Calculations on Ge<sub>2</sub>Mg [R-3m] with r2SCAN-L yield a volume of 20.7 Å³ per atom. Calculations on Ge<sub>2</sub>Nb<sub>3</sub>Sn<sub>2</sub>Ti [P3m1] with HSE06 yield a density of states within about 0.2 eV of the Fermi level of 0.398 states/eV per atom. Calculations on InCuAl2O4 [P-6m2] (-2.25% uniaxial strain along [11-20]) with WC yield an energy relative to the unstrained cell of 5.186 meV/atom and a uniaxial stress, positive in tension of -6.977 GPa. With MEAM (force field), we obtain for Ni<sub>3</sub>Ti [Pmmn] a bulk modulus of 145 GPa. With MACE-MPA-0 (machine-learned potential), we obtain for CrF<sub>6</sub>Pb [I4/m] (remark: doubtful) a volume of 20.7 Å³ per atom. Calculations on AlS<sub>2</sub> [P-1] with r2SCAN+D3(BJ) yield a shear modulus (Hill average) of 14.77 GPa, a Young's modulus (Hill average) of 36.68 GPa and a Poisson's ratio (Hill average) of 0.242. With SevenNet-0 (machine-learned potential), we obtain for AlGa<sub>4</sub>InN<sub>6</sub> [R3] (+1% (11-20) biaxial strain) a volume of 12.3 Å³ per atom. Calculations on Ag<sub>6</sub>AsO<sub>8</sub>P [R3] (-1.5% (10-10) biaxial strain) with HSE06 yield a volume of 14.2 Å³ per atom. Calculations on InGaAlSb3 [Cm] (+3% uniaxial strain along [001], other dimensions held) with TPSSh yield a computed smallest direct gap of 0.673 eV. With PET-MAD-S 1.6 (machine-learned potential), we obtain for HfN<sub>5</sub>Ti<sub>4</sub> [I4/mmm] (+2.25% axial strain along [110] at fixed cross-section) an energy relative to the unstrained cell of 7.887 meV/atom and a uniaxial stress, positive in tension of 10.74 GPa. Calculations on Y4N2STeSe [P-1] (P-1 order with 80% unlike pairs) with M06-SX (remark: doubtful: it includes the strain energy of another functional's geometry) yield an energy relative to the Cm order of 0.538 meV/atom. With PBEsol, we obtain for AgGaOS [P2<sub>1</sub>/c] an onset of strong absorption (10 per μm) of 2.781 eV, a reflectance at 589 nm of 21.22 %, a refractive index at 589 nm of 2.687, an extinction coefficient at 589 nm of 0.222, a refractive index at 193 nm of 1.707 and an extinction coefficient at 193 nm of 1.552. Calculations on NiPt [P2/m] (+1% [001] uniaxial strain) with vdW-DF2 yield a computed band gap of 0.00 eV. Experimentally, unstrained Pt0.5Ni0.5 (alloy, disordered fcc, Fm-3m) has a band gap of 0 eV (a metal, no gap). Calculations on C18H10Cl2O2S2 [P-1] (+1.5% uniaxial strain along [100], other dimensions held) with DD-PBE0 yield a computed band gap of 2.97 eV. As measured, unstrained C18H10Cl2O2S2 (P-1) has an optical gap of 2.08 eV (295 K, optical spectroscopy). Calculations on GeO2 [C2/m] with DD-RSH-CAM+SOC yield a computed smallest direct gap of 9.442 eV. As measured, GeO2 (rutile, P42/mnm) has a band gap of 4.68 eV (10 K, optical absorption). Calculations on AuO<sub>6</sub>Sc<sub>3</sub> [P-1] with HSEsol yield a computed smallest direct gap of 3.575 eV. Calculations on ZrIr2Co [P4/mmm] with WC yield a mean Fermi velocity of 3.803 10⁵ m/s. With PBEsol, we obtain for Hf6MnAsP [P-6] (spins alternating (10-10) planes) a volume of 17.8 Å³ per atom. With PBEsol, we obtain for GeNiSn<sub>2</sub>Sr [I4mm] a density of states within about 0.2 eV of the Fermi level of 0.300 states/eV per atom, a shear modulus (Hill average) of 35.59 GPa, a Young's modulus (Hill average) of 91.53 GPa, an elastic constant C11 of 115.1 GPa, an elastic constant C12 of 46.63 GPa and an elastic constant C13 of 49.83 GPa. With TPSSh, we obtain for AgCN [R3m] (-0.5% biaxial strain in the (11-20) plane) a computed band gap of 4.22 eV. With r2SCAN, we obtain for C<sub>5</sub>HfMoTi<sub>3</sub> [R3m] a density of 7.458 g/cm³, a mean distance to the nearest neighbour of 2.190 Å, a lattice constant a of 3.109 Å, a lattice constant c of 38.16 Å and a mean distance from the Mo site to its 6 nearest neighbours of 2.187 Å. Calculations on Hg3PbS2Se2 [Cmm2] with PET-MAD-S 1.6 (machine-learned potential) (remark: without LO-TO splitting) yield a top optical phonon of 270 cm⁻¹. Calculations on PbFCl-type BiBrO (-3% (001) biaxial strain) with r2SCAN+D3(BJ) (remark: doubtful: two programs disagree under rev-vdW-DF2) yield a mean electron mass of 0.37 electron masses. Calculations on Mo<sub>2</sub>W<sub>5</sub> [R-3m] with HSE06 yield a computed band gap of 0.00 eV. Calculations on Co<sub>2</sub>NiRhW<sub>2</sub> [C2] (-0.8% (001) biaxial strain) with PBEsol yield a density of states within about 0.2 eV of the Fermi level of 1.050 states/eV per atom, an energy relative to the unstrained cell of 2.982 meV/atom and a mean in-plane stress, positive in tension of -4.849 GPa. With HLE17, we obtain for GeS<sub>2</sub> [I-42d] a computed smallest direct gap of 3.139 eV. Calculations on B<sub>2</sub>Nb<sub>3</sub>Sn<sub>2</sub>Ti [P3m1] with HSE06 yield a density of states within about 0.2 eV of the Fermi level of 0.381 states/eV per atom. Calculations on O<sub>2</sub>Sr [Pnma] (+1.6% (001) biaxial strain) with TPSSh yield a reflectance at 589 nm of 6.553 %, a refractive index at 589 nm of 1.688, an extinction coefficient at 589 nm of 0.000, a refractive index at 193 nm of 1.866 and an extinction coefficient at 193 nm of 0.131. Calculations on Ni<sub>2</sub>O<sub>3</sub> [Cmcm] with PBEsol yield a net moment of 0.37 μB per atom. With rVV10, we obtain for CS2 [P42/mnm] (remark: doubtful) a mean electron mass of 1.04 electron masses. With r2SCAN, we obtain for Al<sub>6</sub>PtRu<sub>5</sub> [Cmmm] an energy of formation of -0.85 eV per atom. Calculations on AsGa<sub>6</sub>N<sub>4</sub>P [P3m1] with N12 yield an elastic constant C44 of 50.15 GPa, a Poisson's ratio (Hill average) of 0.272, a Vickers hardness (empirical estimate) of 9.996 GPa, a longitudinal speed of sound in a polycrystal of 6.096 km/s, a transverse speed of sound in a polycrystal of 3.414 km/s and an elastic Debye temperature of 467.9 K.